At the r2SCAN level, NaSn2P3O12 (space group R-3c) shows a bulk modulus of 117 GPa.

At the HSE06 level, NpYLi2Te4 (space group P2/m) shows a calculated band gap of 1.26 eV.

At the r²SCAN+rVV10 level, ZrNd2Rb2Se6 (space group C2/m) shows an electron mass (along b) of 0.41 m_e, an electron mass (at 12° from the normal to the bc plane) of 0.86 m_e and an electron mass (at 12° from c) of 1.8 m_e.

At the r²SCAN+U level, MgMnV4O12 (space group C2) shows an effective density of valence states at 300 K of 1.8e+20 per cm³, a distance to the next valence band of its spin of 0.34 eV and a distance to the valence top of the other spin of 1.30 eV.

According to r2SCAN, Sm5Si3C (space group P63/mcm) has a states at the Fermi level of 0.85 per eV per atom.

According to HSE06, Rb2HfSi2O7 (space group P21/m) has a calculated least direct gap of 6.51 eV, a calculated band gap with spin-orbit coupling of 6.51 eV and a calculated least direct gap with spin-orbit coupling of 6.51 eV.

According to r²SCAN+U+rVV10, SnMn2CdCl8 (space group P2/m) has a mean Bader basin volume (Cd) of 15.9 Å³, a mean Bader basin volume (Mn) of 11.6 Å³, a mean Bader basin volume (Sn) of 21.4 Å³ and a mean Bader basin volume (Cl) of 29.2 Å³.

At the r²SCAN shifted to the HSE06 gap level, K3Na4Si3BF22 (space group Imm2) shows a refractive index at long wavelengths of 1.35, an electronic permittivity of 1.81, a refractive index at 589 nm of 1.35, a birefringence at long wavelengths of 0.001, a birefringence at 589 nm of 0.001 and a Abbe number of 140.

At the r2SCAN level, AuRu2Nb (space group P4/mmm) shows a nearest neighbours (Nb–Ru) of 2.75 Å and a nearest neighbours (Ru–Au) of 2.75 Å.

At the r2SCAN level, NbScCd2O6 (space group P21/c) shows a mean Bader charge (Cd) of 1.34 e, a mean Bader charge (Sc) of 2.13 e, a mean Bader charge (Nb) of 2.89 e and a mean Bader charge (O) of -1.28 e.

According to r2SCAN, Sc6AlSn2 (space group P-62m) has a nearest neighbours (Sc–Al) of 2.80 Å and a nearest neighbours (Sc–Sn) of 2.95 Å.

In experiments on Ba(BrO3)2 (C2/c), the volume is 17.99 Å³/atom (diffraction). According to r2SCAN, barium bromate (space group C2/c) has a volume of 18.2 Å³ per atom.

At the r2SCAN level, NbLaSr2O6 (space group C2/m) shows a bulk modulus of 132 GPa.

According to r2SCAN, Y2Ni3CuSn4 (space group P-4m2) has a unscreened plasma energy of free electrons of 4.97 eV, a least unscreened plasma energy over polarisations of 4.56 eV, a lowest plasmon of 14.54 eV, a sunlight absorbed by an opaque piece of 44 %, a daylight through a 10 nm film of 35 % and a width of hyperbolic range of 0.00 eV.

According to r2SCAN, ThCr2Si2-type Co2LaSi2 (space group I4/mmm) has a net magnetic moment of 0.00 μB per atom.

At the r²SCAN+rVV10 level, KYMgCl6 (space group P-31c) shows a formation energy of -2.47 eV per atom.

According to r2SCAN, Sn2PdRuMg2Li2 (space group P-4m2) has an interband ε2 (3 eV) of 9.0 and an interband ε2 (5 eV) of 7.8.

At the r²SCAN+rVV10 level, SnBi3Rb3S8 (space group R-3m) shows a quadrupole coupling size (Bi) of 37.5 MHz, a highest NQR line (Bi) of 5.81 MHz, a field gradient Vzz (Sn) of 1.36 ×10²¹ V/m² and a field gradient's asymmetry (Sn) of 0.00.

At the r²SCAN+rVV10 level, the 237Np Mössbauer spectrum of NpPd2Rb2Te4 (space group C2/m) shows an isomer shift against NpAl2 (Np) of 13 mm/s.

At the r2SCAN level, In3CuIr2La3 (space group P-62m) shows a states at Fermi level with spin-orbit coupling of 0.64 per eV per atom.

According to r²SCAN+rVV10, VFe2Se4 (space group Cm) has a mean Bader charge (Fe) of 0.74 e, a mean Bader charge (V) of 1.26 e and a mean Bader charge (Se) of -0.69 e.

According to r2SCAN, RuNi2Sc8 (space group C2/m) has a bulk modulus of 83 GPa.

According to r2SCAN, SnMgTl2O6 (space group R3) has a volume of 12.5 Å³ per atom.

At the r2SCAN level, AuPt8B5 (space group C2/m) shows an absorption of a small sphere in water (400 to 700 nm) of 14 μm²/μm³ and an absorption of a small sphere in water (700 to 1350 nm) of 5.3 μm²/μm³.

At the HSE06 level, Zn2HgK2H6 (space group P-1) shows a calculated least direct gap of 4.05 eV, a calculated band gap with spin-orbit coupling of 3.48 eV and a calculated least direct gap with spin-orbit coupling of 3.92 eV.

According to r²SCAN+rVV10, Rh2Te2IBr (space group Cm) has a hole density of states mass of 1.1 m_e, an effective density of valence states at 300 K of 3e+19 per cm³ and a distance to the next valence band of 0.33 eV.

According to r2SCAN, SrNi2Zn2 (space group I4/mmm) has a volume of 17.4 Å³ per atom.

At the r²SCAN + spin-orbit coupling level, V2KRbCs2O7 (space group C2/m) shows a valence spin splitting of 0.00 meV, a valence spin splitting coefficient α of 0.00 eV Å, a conduction spin splitting of 0.00 meV and a conduction spin splitting coefficient α of 0.00 eV Å.

According to r²SCAN shifted to the HSE06 gap, Rb3Se2O8 (space group C2) has a refractive index at 589 nm (at 3° from a) of 1.69, a refractive index at 589 nm (along b) of 1.75 and a refractive index at 589 nm (nearly perpendicular to the ab plane) of 4.32.

According to r2SCAN, Pt2DyGe2 (space group P4/nmm) (remark: metallic, and in good metals electrons carry most of the heat) has a bulk over shear modulus of 7.84, a longitudinal sound speed of 3.66 km/s, a transverse sound speed of 1.21 km/s, a mean sound speed of 1.38 km/s, a Debye temperature of 155 K and a minimum lattice thermal conductivity of 0.49 W/(m K).

According to r²SCAN+rVV10, TiPaLiSe4 (space group Imma) has a mean Bader basin volume (Li) of 3.9 Å³, a mean Bader basin volume (Pa) of 20.4 Å³, a mean Bader basin volume (Ti) of 11.2 Å³ and a mean Bader basin volume (Se) of 33.9 Å³.

According to r2SCAN, Ti2PdPtCu2Ga2 (space group P-4m2) has a field gradient Vzz (Ti) of -0.90 ×10²¹ V/m², a field gradient's asymmetry (Ti) of 0.95, a quadrupole coupling size (Ti) of 5.40 MHz, a highest NQR line (Ti) of 1.04 MHz, a field gradient Vzz (Pd) of 0.23 ×10²¹ V/m² and a field gradient's asymmetry (Pd) of 0.00.